First-principles data

formula, symmetry, case, theory, remark, result, observed
PbFCl-type SrFCl, -, -, vdW-DF-C09, -, calculated bandgap energy 6.21 eV, -
CaIr2, "Fd-3m, No. 227", on the lattice of SrIr2, DFT-PBEsol, -, mean nearest-neighbor separation 2.859 Å; average distance from the Ca site to its 16 nearest neighbors 3.206 Å, -
TaP, "P63/mmc, No. 194", on the lattice of VP, DFT-PBE, doubtful, mean carrier speed at the Fermi energy 4.308 10⁵ m/s, -
wurtzite SiC, -, "+3% biaxial strain in the (0001) plane, other dimensions held", HSE06@PBE, -, calculated lowest direct bandgap 4.671 eV, "unstrained SiC (cubic, F-43m): smallest direct gap = 6.0 eV (300 K)"
L12 YIn3, -, -, DFT-PBE, without LO-TO splitting, highest phonon wavenumber at q = 0 (without LO–TO splitting) 158 cm-1, -
B1 NbC, -, +0.8% biaxial strain in the (111) plane, DFT (r2SCAN), -, density of states within about 0.2 eV of the Fermi energy 0.356 states/eV per atom; mean carrier speed at the Fermi energy 8.358 10⁵ m/s; ħω_p (directional average) 7.599 eV; ab-plane unscreened plasma frequency 7.563 eV; Drude plasma frequency for light polarized along c 7.670 eV; direction-averaged ρλ 7.202 10⁻¹⁶ Ω m², -
AlB2-type HfB2, -, -, DFT-PBEsol, -, 300 K lattice-scattering resistivity in the basal plane 4.407 uOhm cm; phonon-induced electrical resistivity in the c direction at 300 K 5.535 uOhm cm; electronic mean free path at T = 300 K 49.09 nm, "resistivity = 10 μΩ cm, resistivity = 8.8 μΩ cm (hexagonal, 298 K)"
LaIr2, Fd-3m, -, optB86b-vdW, -, cell volume per atom 19.0 Å³/atom, volume = 18.92 Å³/atom (diffraction)
RhAl3, "Pm-3m, No. 221", -, PET-OMAD-S (machine-learned potential), -, softest optical mode frequency at q = 0 (negative if unstable) 130.1 cm-1, -
AgIr3, "Pm-3m, No. 221", -, vdW-DF-cx, -, calculated bandgap energy 0.00 eV, -
B3 AlAs, -, "-3% uniaxial strain along [111], other dimensions held", DFT-PBEsol, -, calculated bandgap energy 1.08 eV, unstrained AlAs (F-43m): band gap = 2.16 eV (298 K)
AlRhCu6, P-6m2, -, MACE-MPA-0 (machine-learned potential), -, cell volume per atom 12.6 Å³/atom, -